First-principles data

Q: What does PBEsol give for V4ZnAlN2 (P-6m2)?
A: The c33 is 332.3 GPa, the c44 is 133.5 GPa, the Poisson's ratio (Voigt–Reuss–Hill average) is 0.221, the speed of sound (longitudinal, polycrystalline) is 7.781 km/s, the transverse wave speed c_T in a polycrystalline solid is 4.654 km/s and the θ_D from elastic constants is 682.0 K.

Q: What does PET-OMat-S (machine-learned potential) give for In3P2Sb (I-4m2)?
A: The ΔE_f is -0.15 eV/atom.

Experimentally, MnCoGe (hexagonal Ni2In-type, P63/mmc) has an ordered moment of 2.4 μB (for Mn, NMR).
Q: What does HSE06 give for Ni2In-type MnCoGe (+0.8% biaxial strain in the (10-10) plane)?
A: The N(E) within ~0.2 eV of E_F is 0.328 states/eV per atom, the electron spin polarization in an energy window around E_F is -20.77 %, the largest local magnetic moment (spin contribution) is 3.990 μB, the strain energy per atom is 1.187 meV per atom and the mean in-plane normal stress in the tension-positive convention is 1.668 GPa.

Task: estimate the r2SCAN result for Sr2Ru4Si3Ge (Amm2) (at 7.5 GPa) (remark: without LO-TO splitting).
Answer: highest phonon wavenumber at q = 0 (without LO–TO splitting) 429 cm^-1

Q: What does PBEsol give for ScAlTa2O8 (Cmmm)?
A: The direction-averaged hole mass m_h (harmonic mean) is 1.957 m_e, the isotropic shear modulus μ (Hill approximation) is 107.3 GPa, the VRH Young's modulus is 275.4 GPa, the Poisson's ratio (Voigt–Reuss–Hill average) is 0.282 and the speed of sound (longitudinal, polycrystalline) is 7.089 km/s.

Q: What does DSH+SOC give for Ba3As2O8 (R-3m)?
A: The computed bandgap energy is 8.24 eV.

Q: What does r2SCAN give for Cd5S2SeTe2 (C2/m)?
A: The cell volume per atom is 24.1 A^3/atom.

Q: What does SevenNet-l3i5 (machine-learned potential) give for CaCu2SiS4 (I-42m) (+1.6% uniaxial strain along [100])?
A: The cell volume per atom is 19.9 A^3/atom.

Task: estimate the TM result for Nb10CrRe (I4/mmm).
Answer: computed bandgap energy 0.00 eV

Experimentally, Li2PtGa (F-43m) has a = 6.069 Å (diffraction).
Task: estimate the r2SCAN result for Li2PtGa (F-43m).
Answer: a-axis length 6.015 Å, mass per unit volume 8.506 g/cc and average distance from each atom to its closest neighbor 2.605 Å

Q: What does rSCAN give for Nb2TaMo (Fm-3m)?
A: The computed bandgap energy is 0.00 eV.

Q: What does MACE-MPA-0 (machine-learned potential) give for In2BNP2 (Cm) (-1.5% uniaxial strain along [001])?
A: The strain energy per atom is 0.560 meV per atom and the uniaxial tensile stress (negative in compression) is -0.671 GPa.

Q: What does PET-MAD-S 1.6 (machine-learned potential) give for Ag2CuAl (P4mm) (remark: doubtful: it relaxed to a cell whose proportions differ from the given one's by over 8%; without LO-TO splitting)?
A: The highest phonon wavenumber at q = 0 (without LO–TO splitting) is 265 cm^-1.

Q: What does PBEsol give for Nb3Ir2NiZnAl2 (Amm2)?
A: The ΔE_f is -0.52 eV/atom.

Q: What does PBEsol give for MgPb2Se3 (P-3m1) (+2.4% biaxial strain in the (0001) plane)?
A: The direction-averaged hole mass m_h (harmonic mean) is 0.155 m_e, the strain energy per atom is 7.172 meV per atom and the mean in-plane normal stress in the tension-positive convention is 1.840 GPa.

Task: estimate the r2SCAN result for RuNiP (P-62m) (remark: without LO-TO splitting).
Answer: highest phonon wavenumber at q = 0 (without LO–TO splitting) 418 cm^-1

Q: What does PET-OMAD-S (machine-learned potential) give for Mg3Hf2TiIr3Ga3 (Imm2)?
A: The cell volume per atom is 15.7 A^3/atom.

Task: estimate the PBEsol result for Li2ZnSi (F-43m) (remark: doubtful: two programs disagree under PBEsol).
Answer: average lattice thermal conductivity at room temperature 5.046 W m⁻¹ K⁻¹ and mean κ_lat of the monoisotopic crystal at room temperature 5.155 W m⁻¹ K⁻¹

Q: What does PBE0-1/3 give for SnSb2S2Te2 (R3m)?
A: The computed lowest direct band-gap energy E_dir is 0.451 eV.

Task: estimate the PBEsol result for BaMgO2 (P4/nmm).
Answer: computed bandgap energy 2.67 eV

Task: estimate the r2SCAN result for SrGeP2O8 (C2/m).
Answer: computed lowest direct band-gap energy E_dir 5.394 eV

Task: estimate the PBEsol result for Ga3PSb2 (P3m1).
Answer: ΔE_f -0.15 eV/atom

Q: What does PBEsol give for TaTiB4 (P6/mmm)?
A: The N(E) within ~0.2 eV of E_F is 0.228 states/eV per atom, the isotropically averaged Drude plasma energy is 7.043 eV, the in-plane Drude plasma frequency is 6.999 eV, the intraband plasma energy for polarisation parallel to the c axis is 7.128 eV, the product of resistivity and electron mean free path, averaged over directions is 8.498 10⁻¹⁶ Ω m² and the in-plane ρλ product is 8.654 10⁻¹⁶ Ω m².

Task: estimate the PBEsol result for NaLiH6PtO6 (P3).
Answer: computed bandgap energy 2.66 eV

Task: estimate the r2SCAN+D3(BJ) result for Y2GeCl2 (C2/m).
Answer: cell volume per atom 26.2 A^3/atom

Task: estimate the HSE06 result for AgScS2 (I-42d).
Answer: mass per unit volume 3.680 g/cc, average distance from each atom to its closest neighbor 2.481 Å, a-axis length 5.805 Å, lattice parameter c 11.62 Å and Sc–neighbour distance averaged over the 4 closest atoms 2.446 Å

Task: estimate the OFR2 result for VNb3 (Fm-3m).
Answer: cell volume per atom 16.6 A^3/atom

Task: estimate the r2SCAN result for Na2PbI4 (Cmmm).
Answer: cell volume per atom 39.1 A^3/atom

Q: What does r2SCAN+D3(BJ)-ATM give for BiSbNb2O8 (P-1) (remark: doubtful: it includes the strain energy of another functional's geometry)?
A: The E_mix (ref. BiNbO4 and SbNbO4, both P-1) is -6.219 meV per atom.

Task: estimate the r2SCAN+SOC result for Ag2Al3 (I4/mmm).
Answer: cell volume per atom 16.8 A^3/atom

Task: estimate the HSE06 result for Sc2PbSnO6 (R3).
Answer: computed lowest direct band-gap energy E_dir 3.604 eV

Q: What does PET-MAD-S 1.6+D3(BJ) (machine-learned potential) give for Cd2HgZn3S6 (P3m1)?
A: The ΔE_f is -0.83 eV/atom.